Computed values

When LaFeO3 in Pm-3m is calculated with LDA, the heat of formation is -2.78 eV/atom. Measurements on LaFeO3 (Pnma) find a formation enthalpy of -1351 kJ/mol (compiled experimental thermochemistry).

When ordered Zr0.5Hf0.25Ti0.25Si in Pm (SL with (m, n) = (1, 1)) is calculated with PET-MAD-S 1.6 (machine-learned potential), the heat of formation is -0.89 eV/atom.